We ran r2SCAN meta-GGA on AuCd [P213, no. 198] and found that its mass density is 13.30 g/cc, its E_hull (compound itself excluded from the hull) is 33 meV per atom, its cohesive energy per atom is 2.43 eV per atom and its density of states at the Fermi level is 0.28 per eV per atom. Measurements on AuCd (trigonal, P31m) find a density of 14.02 g/cm³ (298 K, X-ray density, X-ray diffraction).
When PbSr2 [Pnma, no. 62] is calculated with r2SCAN meta-GGA, the volume is 39.1 Å³/atom. In the lab, it shows a volume of 38.47 Å³/atom (diffraction).
When MnScN2 [I41/amd] is calculated with r2SCAN meta-GGA, the volume is 10.4 Å³/atom.
When AuHfIn [F-43m, no. 216] is calculated with r2SCAN meta-GGA, the shear modulus is 60 GPa and the Young's modulus E is 155 GPa.
We ran HSE06 hybrid DFT on Ba2H6Os [Fm-3m, no. 225] and found that its calculated Eg is 3.10 eV.
When AuNaO4Sr2 [P4/mmm, no. 123] is calculated with HSE06 hybrid DFT, the calculated Eg is 3.14 eV.
When CrLiMn2O6 [R3, no. 146] is calculated with DFT (PBE), the mass density is 4.70 g/cc, the E_hull (compound itself excluded from the hull) is 33 meV per atom and the cohesive energy per atom is 5.08 eV per atom.
We ran r2SCAN+U+rVV10 on CoI4Li2 [I-42m, no. 121] and found that its magnetic moment per atom is 0.00 μB/atom.
When Bi2Br3CuO2 [Imm2, no. 44] is calculated with r2SCANh, the volume is 21.5 Å³/atom.
We ran PBEsol+DMFT at 600 K with a fixed double counting on Mn3P4 [C2/m, no. 12] (double counting: fixed, kelvin: 600) and found that its magnetic-ion PDOS normalized to the total DOS at the poorer DMFT gap edge (0 when the gap is absent or determined by a wide band) is 0.0 %.
We ran the RPA on formation and cohesion (on PBEsol's orbitals) on MoN [P63/mmc, no. 194] and found that its atomisation energy per atom within the random phase approximation (RPA) is 6.00 eV per atom and its formation energy E_f at the RPA level is -0.38 eV per atom. Measurements on MoN (phase not stated) find a formation enthalpy of -17 kcal/mol, or -0.369 eV/atom.
When AlAu4 [I4/m, no. 87] is calculated with DFT (PBE), the formation energy from the elements is -0.20 eV per atom.
We ran r2SCAN meta-GGA on Cs2LaReO6 [Fm-3m] and found that its calculated Eg is 2.08 eV.
We ran DFT (PBE) on NbRu2Sc [Fm-3m, no. 225] and found that its formation energy from the elements is -0.53 eV per atom.
We ran r2SCAN+rVV10 on rock salt ClK [Fm-3m, no. 225] and found that its mass density is 2.04 g/cc and its cohesive energy per atom is 3.41 eV per atom. In the lab, it shows a density of 2 g/cm³ (sylvite, specific gravity, rounded) and a cohesive energy of 155 kcal/mol.
When Br5MnTi [C2/m, no. 12] is calculated with r2SCAN+U+rVV10, the largest atomic magnetic moment is 4.53 μ_B, the μ_0M_s is 0.00 T and the energy advantage of parallel spin alignment over the best alternative arrangement is -3 meV per magnetic atom.
When GaGeNi4 [Pmc21, no. 26] is calculated with r2SCAN meta-GGA, the mass density is 9.12 g/cc, the E_hull (compound itself excluded from the hull) is -3 meV per atom, the cohesive energy per atom is 4.53 eV per atom and the density of states at the Fermi level is 0.36 per eV per atom.
We ran r2SCAN+U on CaNi2O4 [Imma, no. 74] (remark: the magnetic order is undecided) and found that its largest atomic magnetic moment is 1.66 μ_B, its μ_0M_s is 0.30 T and its energy advantage of parallel spin alignment over the best alternative arrangement is 0.0 meV per magnetic atom.
When AgF4Lu [P-1, no. 2] is calculated with HSE06 hybrid DFT, the calculated Eg is 4.39 eV.
When Rb4AgAu3 [Im-3m] is calculated with r2SCAN meta-GGA, the formation energy from the elements is -0.19 eV per atom.
When Ni5Pt4V3 [I4/mmm, no. 139] is calculated with r2SCAN meta-GGA, the magnetic moment per atom is 0.00 μB/atom.
When La3Tl [Pm-3m, no. 221] is calculated with r2SCAN meta-GGA, the volume is 32.7 Å³/atom. When it is measured, the volume is 32.39 Å³/atom (diffraction).
We ran r2SCAN meta-GGA on Cd2Y [I4/mmm, no. 139] and found that its K0 is 62 GPa.
When LiS2Sb [Pnma, no. 62] is calculated with DFT (PBE), the formation energy from the elements is -0.70 eV per atom.